Calculated properties

D022 VPt3 (space group I4/mmm) / r2SCAN meta-GGA / electronic density of states near the Fermi level (within about 0.4 eV) 0.837 states/eV per atom / spin polarization near EF 36.99 % / largest atomic spin magnetic moment 1.338 μB [observed: VPt3 (phase not stated): ordered moment = 1 μB (for V, 1.7 K, atomically ordered)]
Ba4 Ir1 Sr5 (space group I4/mmm) / r2SCAN meta-GGA / electronic density of states near the Fermi level (within about 0.4 eV) 1.075 states/eV per atom
TaNbPt4 (space group Cmmm) / PET-OMat-S (machine-learned potential) / mean atomic volume 16.5 Å³/atom
Sn1 Ti2 (space group Cmcm), (001) slab, 6.6 Å film / r2SCAN meta-GGA / electronic density of states near the Fermi level (within about 0.2 eV) 1.694 states/eV per atom
C5 Mo1 Ti2 V2 (space group R3m) / r2SCAN+SOC / electronic density of states near the Fermi level (within about 0.4 eV) 0.437 states/eV per atom
Al2 Ir1 Mg4 Pt1 (space group P-6m2) / HSE06 hybrid DFT / calculated energy gap 0.00 eV
hR24-tungsten triboride, (10-10) slab, 7.5 Å film / DFT (PBEsol) / surface energy σ 3.88 J/m²
Co2 Mn5 (space group C2/c), (110) slab, 7.9 Å film / SOGGA (remark: doubtful) / electronic density of states near the Fermi level (within about 0.2 eV) 1.328 states/eV per atom / spin polarization near EF 2.57 % / largest atomic spin magnetic moment 3.161 μB
ordered Sn0.25Ge0.75 (space group R-3), (10-10) slab, 9.0 Å film / BLYP (remark: doubtful: it includes the strain energy of another functional's geometry) / surface energy σ 0.27 J/m²
ordered Re3Fe3Al0.5Ga1.5 (space group Fmm2) / r2SCAN meta-GGA / electronic density of states near the Fermi level (within about 0.4 eV) 0.662 states/eV per atom / spin polarization near EF -8.53 % / largest atomic spin magnetic moment 2.868 μB
C2 N2 Ni1 S2 (space group C2/m), neutral antisite N on the S sublattice (N_S), 42-atom cell / rVV10 / calculated HOMO-LUMO gap 0.126 eV
Nb1 Rh1 Ru1 Sc1 (space group F-43m), (110) slab, 11.2 Å film / r2SCAN meta-GGA / mean nearest-neighbour (NN) spacing 2.658 angstrom / film thickness (nucleus to nucleus) 9.602 angstrom / shortest interatomic distance 2.520 angstrom
Ag2 La1 Pd5 (space group C2/m), Li substitutional on Pd (Li_Pd) (next to 4 Ag, 2 La and 6 Pd), 1 in 20 / HISS (remark: doubtful: the average over energy may be far from the value at the Fermi level itself, and can even change the other way) / electronic density of states near the Fermi level (within about 0.4 eV) 0.164 states/eV per atom
Ni6 Pd1 V1 (space group P4/mmm), neutral Pd monovacancy (v_Pd), 32-atom cell, from the pure elements / r2SCAN meta-GGA (remark: doubtful) / E_f 1.21 eV
tetragonal silicon disulfide / DFT (PBEsol) / ΔHf -0.67 eV/atom [observed: SiS2 (Ibam): formation enthalpy = -250.6 kJ/mol (298 K)]
C4 Hf1 Mo1 Ti2 (space group C2/m), (010) slab, 6.2 Å film / PET-OMAD-S (machine-learned potential) / surface energy σ 3.34 J/m²
As7 Ga2 In5 (space group P1), Ge substitutional on As (Ge_As) (site 7 of 7), 1 in 14 / DFT (PBEsol) / energy of substitution 1.06 eV
Co1 Ti1 (space group Pnma) / SevenNet-l3i5 (machine-learned potential) / ΔHf -0.39 eV/atom [observed: Co1 Ti1 (Pm-3m): formation enthalpy = -82.6 kJ/mol, or -0.428 eV/atom (298 K, direct synthesis calorimetry)]
RbZn2BO3Br2 (space group R32), neutral B vacancy, 36-atom cell / r2SCAN meta-GGA (remark: doubtful) / calculated largest energy gap near the Fermi level 2.269 eV [observed: undoped RbZn2BO3Br2 (R32): optical gap = 5.79 eV (UV absorption edge)]
Ca1 Ga1 Ir2 Si1 (space group P4/nmm), (100) slab, 8.2 Å film / DFT (PBEsol) / work function φ 4.22 eV
In4 O9 Sr3 (space group R32) / HSE06 hybrid DFT / mean atomic volume 14.7 Å³/atom
As3 La6 Se2 Te1 (space group P-1), S substitutional on Se (S_Se), 1 in 6 / r2SCAN meta-GGA / energy of substitution -0.15 eV
ordered InSe0.5S0.5 (space group Imm2), neutral interstitial H (H_i), 32-atom cell, from the pure elements / HSE06+D3(BJ) (remark: doubtful: it includes the strain energy of another functional's geometry) / E_f 1.54 eV
Cd1 Hg2 S1 Te2 (space group Imm2), Au substitutional on Hg (Au_Hg) (next to 4 Te), 1 in 10 / HSE06 hybrid DFT (remark: doubtful: it includes the strain energy of another functional's geometry) / energy of substitution 1.02 eV
Ni8 V1 (space group I4/mmm), (101) slab, 9.4 Å film / MEAM (force field) / surface energy σ 2.15 J/m²
Ba1 S8 Ti4 (space group R-3m) / HSE03 / electronic density of states near the Fermi level (within about 0.4 eV) 0.435 states/eV per atom
M-yttrium niobate, Hf substitutional on Nb (Hf_Nb), 1 in 4 / r2SCAN+rVV10 / net spin magnetisation per cell 1 μB / largest atomic spin magnetic moment 0.252 μB
Ca2 Ga2 O5 (space group Ima2), Cd substitutional on Ga (Cd_Ga) (4-fold site), 25% Cd / r2SCAN meta-GGA / unit cell dimension a 15.09 angstrom / unit-cell parameter b 5.609 angstrom / c lattice constant 5.330 angstrom / average distance from the dopant site to its 4 nearest neighbors 2.151 angstrom / relative change in volume per atom 3.759 %
RbTlC2O6 (space group R-3), neutral H interstitial, 30-atom cell, from the pure elements / r2SCAN+D4 / E_f 0.11 eV
Sc6IrO12 (space group R-3) / DFT (PBEsol) / hole effective mass mh* harmonically averaged over directions 2.456 m_0 / Voigt–Reuss–Hill shear modulus 72.47 GPa / Hill Young's modulus EH 190.8 GPa / second-order elastic constant C11 255.0 GPa / second-order elastic constant C12 138.4 GPa / second-order elastic constant C13 117.8 GPa
Bi2 Ga1 Hf6 (space group P-62m), neutral Hf monovacancy (V_Hf) (12-fold site), 27-atom cell / rev-vdW-DF2 / electronic density of states near the Fermi level (within about 0.4 eV) 0.623 states/eV per atom
B8 Mg1 Ta3 (space group P6/mmm), neutral interstitial H (H_i), 48-atom cell / HSE12s+SOC / electronic density of states near the Fermi level (within about 0.4 eV) 0.186 states/eV per atom